crystal & symmetry & system & functional & remark & calculated direct gap Eg,dir [eV] & experimental value \\
\hline
AlB2P2As & I-4m2 & - & HSE06@PBE & - & 1.420 & - \\
ZnO & F-43m & - & HSE06@PBE & - & 2.445 & band gap = 3.27 eV (zinc blende) \\
rock-salt RbH & Fm-3m & - & GW (G0W0@PBE) & - & 5.082 & optical gap = 4.91 eV (at an unstated temperature, by optical transmission) \\
rock-salt sodium chloride & Fm-3m & +0.8% uniaxial deformation along [110] & PBEsol & - & 4.984 & unstrained NaCl (Fm-3m): band gap = 9.0 eV (approximate, optical absorption) \\
KBiS2 & R-3m & - & HSE06@PBE & - & 2.459 & KBiS2 (alloy, Fm-3m): band gap = 1.23 eV (diffuse reflectance) \\
Al2PSb & P-4m2 & +1.5% uniaxial deformation along [001] & HSE06 & - & 1.229 & - \\
CuAu-ordered GaAlN2 & P-4m2 & - & PBE & - & 2.654 & - \\
B1 barium sulfide & - & -0.5% biaxial strain parallel to (001) & HSE06 & - & 3.207 & unstrained BaS (NaCl type, Fm-3m): smallest direct gap = 3.94 eV (single crystal, 2 K, direct gap at X point) \\
wurtzite gallium nitride & - & +1.5% equibiaxial strain in (0001), other strain components zero & mBJ & - & 2.930 & unstrained GaN (P63mc): band gap = 3.44 eV (direct) \\
LiBaBi & P6_3/mmc & lattice fixed to that of LiBaSb & GW (G0W0@PBE) & - & 1.010 & - \\
LiF (lithium fluoride) & Fm-3m & at 6 GPa & HSE06 & - & 12.32 & LiF (Fm-3m) at ambient pressure: band gap = 13.6 eV (direct) \\
B4 magnesium selenide & - & - & r2SCAN & - & 3.357 & MgSe (zinc blende, F-43m): band gap = 4.05 eV (300 K) \\
beta-quartz-type beryllium fluoride & - & - & PBEsol & - & 8.202 & - \\
BAlP2 & R3m & - & HSE06@PBE & - & 2.372 & - \\
zinc-blende ZnSe & F-43m & -1.6% biaxial strain in the (001) plane & GW (G0W0@PBE) & - & 2.401 & unstrained ZnSe (zincblende, F-43m): band gap = 2.7 eV (298 K) \\
ZnTe (zinc telluride) & F-43m & +1% uniaxial deformation along [111] & PBEsol & - & 1.209 & unstrained ZnTe (F-43m): band gap = 2.3 eV (300 K) \\
zinc-blende cadmium telluride & F-43m & +0.5% biaxial strain parallel to (001) & RPBE & - & 0.799 & unstrained CdTe (F-43m): band gap = 1.5 eV (bulk) \\
KTcSe4 & I4_1/a & - & B3LYP & doubtful & 0.991 & - \\
Cs2AgBiCl6 double perovskite & Fm-3m & at 1 GPa & PBEsol & - & 2.668 & - \\
KZnAs & P63/mmc & +1.5% uniaxial strain along [0001] & PBE & - & 0.412 & - \\
Au2S (gold(I) sulfide) & Pn-3m & - & GW (G0W0@PBE) & - & 2.571 & - \\
zinc-blende AlP & F-43m & - & PBEsol & - & 3.133 & smallest direct gap = 3.6 eV (cubic, 4.2 K, at Γ point) \\
wurtzite magnesium oxide & - & - & PBEsol & - & 3.367 & MgO (rock-salt, Fm-3m): band gap = 8.0 eV (approximate value) \\
alpha-germanium telluride & - & +2% equibiaxial strain in (0001), other strain components zero & GLLB-SC & - & 1.253 & - \\